Computed values

With RPA@r2SCAN, we obtain for AlPd₂Pt (P4/mmm) an enthalpy of formation of -0.7 eV/atom.
With DFT (PBEsol), we obtain for vanadium aluminium carbide (V₂AlC) (R3m) an enthalpy of formation of -0.6 eV/atom. In the lab, V2AlC (P63/mmc) shows a formation enthalpy of -188 kJ/mol (give or take 0.037, at 298 K, from a reaction's equilibrium temperature).